V (Im-3m) | MACE-MPA-0 (machine-learned potential) | volume 13.2 Å³ per atom; vs measured: volume = 13.85 Å³/atom (300 K, diffraction)
InLuO3 (R-3, #148) | RPBE | volume 14.2 Å³ per atom
α-Li3Sb | RPBE+D3 | volume 19.1 Å³ per atom; vs measured: volume = 19.88 Å³/atom (diffraction)
TaHfB2 (P4/mmm, #123) | DFT-r2SCAN | volume 12.9 Å³ per atom